DFT results

At the r2SCAN+rVV10 level, CuAg₂SbO₄ (space group P2/c) shows a cell volume per atom of 14.6 Å³/atom.
According to DFT-r2SCAN, RuNiW (space group Amm2) has an enthalpy of formation of -0.04 eV per atom.
At the DFT-r2SCAN level, FeCoSi (space group Pnma) shows a cell volume per atom of 11.1 Å³/atom.
At the DFT-r2SCAN level, V₄La₂Li₃O₁₂ (space group P4₂/mmc) shows a G-modulus of 107 GPa and a Young's modulus E of 268 GPa.
At the r2SCAN+U level, TaFeAcSrO₆ (space group P1̄) shows a G-modulus of 55 GPa and a Young's modulus E of 148 GPa.
At the DFT-r2SCAN level, the (110) surface of Ba₂Fe₃O₈ (space group I4̄2m) (remark: may be polar) shows a surface energy σ of 0.71 J/m^2.
At the r2SCAN+rVV10 level, Au₃TlSe₂ (space group P3̄m1) shows a magnetic moment per atom of 0.00 μB per atom.
According to DFT-r2SCAN, the (210) surface of Ni₂Sc (space group Fd3̄m) (spin polarisation off) has a vacuum work function of 3.83 eV.
At the DFT-r2SCAN level, Pd₇Ir₄Mn₉ (space group P4mm) shows a cell volume per atom of 14.3 Å³/atom.
According to PBEsol+DMFT at 300 K with a fixed double counting, paramagnetic, SnCo₃Sc₃Ge₂ (space group P6̄2m) (double counting: fixed, kelvin: 300) has a band gap of the paramagnetic state from DMFT of 0.0 eV, a m*/m_band (DMFT) of 2.40, a γ_DMFT per f.u. of 58.7 mJ/(mol K²), a largest persistent on-site moment along one axis in the paramagnetic DMFT solution of 0.50 Bohr magnetons and a largest equal-time local moment ⟨m_z²⟩^(1/2) from dynamical mean-field theory (DMFT) of 1.52 Bohr magnetons.
According to DFT-r2SCAN, the (112̄0) surface of SiI₂ (silicon diiodide) (space group R3̄) has an E_vac − E_VBM of 6.26 eV.
At the DFT-r2SCAN level, PtGaAlO5 (space group C2/m) shows a calculated minimum direct energy gap of 2.39 eV.
At the r2SCAN+D4 level, the (112̄2) surface of Hg₂Ti (space group P6/mmm) shows a surface energy σ of 0.96 J/m^2.
At the DFT-r2SCAN level, ordered MnCd₀.₅Zn₀.₅ (space group Fm3̄m) shows a calculated bandgap energy of 0.00 eV.
At the DFT-r2SCAN level, Y₂Ba₃P₄ (space group Pnnm) shows a magnetic moment per atom of 0.00 μB per atom.
According to r2SCAN+rVV10, TiAl₂AuS₅ (space group Pc) has a magnetic moment per atom of 0.00 μB per atom.
According to DFT-r2SCAN, NbSnBaN₃ (space group I4mm) has a calculated bandgap energy of 1.01 eV.
Experimentally, LiMgVO4 (Cmcm) has a band gap of 3.43 eV (powder, UV-Vis diffuse reflectance). According to DFT-HSE06, LiMgVO4 (space group Cmcm) has a calculated bandgap energy of 5.06 eV.
At the DFT-r2SCAN level, IrGa₂O₆ (space group P2₁2₁2) shows a cell volume per atom of 10.2 Å³/atom.
At the r2SCAN+rVV10 level, InSc₃Se₆ (space group C2/m) shows an enthalpy of formation of -1.60 eV per atom.
At the DFT-PBEsol level, Ta₅SiC₄ (space group P6₃/mmc) shows a theoretical density of 13.62 g/cm³, a ΔE vs. competing phases of 43 meV atom⁻¹ and a density of states at the Fermi level of 0.36 per eV per atom.
At the a learned potential, on a structure that the potential relaxed and DFT didn't level, TiVGa (space group P63/mmc) shows a MLIP-relaxed volume (no DFT relaxation) of 14.86 Å³/atom, a MLIP formation energy (MLIP-relaxed structure, no DFT relaxation) of -0.355 eV per atom and a ΔE_MLIP vs. competing phases (MLIP-relaxed, not DFT-relaxed) of 9 meV atom⁻¹.
According to DFT-r2SCAN, the (321) surface of NaSbF₆ (sodium hexafluoroantimonate) (space group Ia3̄) has a surface energy σ of 0.21 J/m^2.
At the DFT-r2SCAN level, Fe₅MnBi₃BaK₂O₁₅ (space group P1̄) shows a magnetic moment per atom of 0.00 μB per atom.